Calculations on a 2D form of α-TiCl3 [R-3, No. 148] (2 monolayers) with r²SCAN+D3(BJ) (remark: doubtful: the cells may be in different spin or electronic states, so their differences needn't come from the stated change) yield a largest spin moment on one atom of 0.880 μB.
Calculations on SbFeO2F2 [C2/c] with r²SCAN+rVV10 yield a largest spin moment on one atom of 4.075 μB.
With HSE06, we obtain for a (110)-oriented surface of monoclinic Rb2VF2Cl4 [C2/m, No. 12] (thickness t = 5.6 Å) a largest spin moment on one atom of 0.813 μB.
With PBEsol, we obtain for monoclinic MnZn2O3 [Cc, No. 9] (remark: doubtful: it relaxed to a cell whose proportions differ from the given one's by over 8%) a largest spin moment on one atom of 3.863 μB.
With r²SCAN+rVV10, we obtain for trigonal BaMnP2Se8 [P-3, No. 147] a largest spin moment on one atom of 3.420 μB.
With r2SCAN, we obtain for phosphorus on the selenium site (site 2 of 5) in a sheet of W2Mo3Se10 (1-in-20 replacement) (remark: doubtful: the result may have an error that comes from the set-up or the analysis) a largest spin moment on one atom of 0.263 μB.
With HSE06, we obtain for a (001)-oriented surface of monoclinic NiVO4 [C2/m, No. 12] (thickness t = 6.0 Å) a largest spin moment on one atom of 1.008 μB.
With TM, we obtain for Rb2VF4 [I4/mmm] a largest spin moment on one atom of 0.890 μB.
Calculations on a (11-20)-oriented surface of hexagonal EuCdPb [P63mc, No. 186] (thickness t = 5.0 Å) with HSE06 yield a largest spin moment on one atom of 6.983 μB.
With LDA+U, we obtain for a sheet of NpSeO5 a largest spin moment on one atom of 0.753 μB.
Calculations on phosphorus on the tellurium site (next to 2 V and 1 Zr) in a sheet of ZrV2Te6 (1-in-18 replacement) with HISS yield a largest spin moment on one atom of 2.013 μB.
Calculations on triclinic CuFeBr3I [P1, No. 1] with r2SCAN yield a largest spin moment on one atom of 3.755 μB.
Calculations on ZnAg11Nb4S16 [I-42m] with BEEF-vdW yield a largest spin moment on one atom of 0.302 μB.
With PBEsol, we obtain for a (010)-oriented surface of orthorhombic Na2AuCoO4 [Amm2, No. 38] (thickness t = 3.6 Å) (remark: not the ground state) a largest spin moment on one atom of 1.453 μB.
With MS-B86bl, we obtain for a neutral bromine interstitial in trigonal NiTcBr6 [P-31m, No. 162] (24-atom simulation cell) (remark: doubtful: the run may have ended in a false, metastable or unconverged electronic or spin state) a largest spin moment on one atom of 1.429 μB.
Calculations on molybdenum on the copper site in delafossite CuInO2 (1-in-7 replacement) with r2SCAN (remark: doubtful: two programs disagree under PBEsol) yield a largest spin moment on one atom of 3.387 μB.
Calculations on monoclinic CuTi2O5 [C2/c, No. 15] with PBEsol yield a largest spin moment on one atom of 0.512 μB.
Calculations on NdP [Fm-3m] with HSEsol yield a largest spin moment on one atom of 2.870 μB. When it is measured, the ordered moment is 1.8 μB (cubic, for Nd, 4.2 K).
With PBEsol, we obtain for CeCo2Ge2 [I4/mmm] a largest spin moment on one atom of 0.410 μB.
Calculations on rhodium on the germanium site in beta-Ge3N4 [P63/m, No. 176] (1-in-18 replacement) with HSE06 (remark: doubtful: differences from other cells or methods may come from unequal k-meshes, smearings or other settings) yield a largest spin moment on one atom of 0.444 μB.
Calculations on In15PdSb16 [I-43m] with PBEsol (remark: doubtful) yield a largest spin moment on one atom of 0.010 μB.
With r²SCAN+D4, we obtain for monoclinic Rb6Ag6SbSe17 [C2, No. 5] a largest spin moment on one atom of 0.290 μB.
With HSE06, we obtain for orthorhombic ScNiNO [Pmmm, No. 47] a largest spin moment on one atom of 1.646 μB.
Calculations on perovskite RbUO3 with PBEsol+SOC (remark: doubtful: the moment doesn't fit the electron count, so bands are partly filled on this k-mesh) yield a largest spin moment on one atom of 0.812 μB and a largest orbital moment on one atom, in size of 0.921 μB. As measured, it has an ordered moment of 0.2 μB (for U, low-temperature neutron powder diffraction).
Calculations on a (110)-oriented surface of orthorhombic TiVO4 [C2221, No. 20] (thickness t = 4.6 Å) with r²SCAN+D3(BJ) yield a largest spin moment on one atom of 0.799 μB.
With HSE06, we obtain for monoclinic Ca2MnBr6 [C2/m, No. 12] a largest spin moment on one atom of 4.670 μB.
Calculations on triclinic Cs4FeO3 [P-1, No. 2] with PBEsol yield a largest spin moment on one atom of 3.013 μB.
Calculations on Mg2MnCl6 [C2/m] with vdW-DF-C09 yield a largest spin moment on one atom of 4.592 μB.
With HSE06, we obtain for carbon on the oxygen site (next to 4 Ca) in pyrochlore Ca2Ta2O7 (1-in-28 replacement) (remark: doubtful: two programs disagree under PBEsol) a largest spin moment on one atom of 1.309 μB.
Calculations on a (010)-oriented surface of monoclinic Ag2MnCr2S6 [C2/m, No. 12] (thickness t = 10.2 Å) with LDA yield a largest spin moment on one atom of 3.165 μB.
With HISS, we obtain for a (111)-oriented surface of Cu3Au-type MnPd3 (thickness t = 6.7 Å) a largest spin moment on one atom of 4.579 μB.
Calculations on phosphorus on the oxygen site (4-fold site) in trigonal RbCrS2O8 [P-3, No. 147] (1-in-24 replacement) with LDA (remark: doubtful) yield a largest spin moment on one atom of 2.950 μB.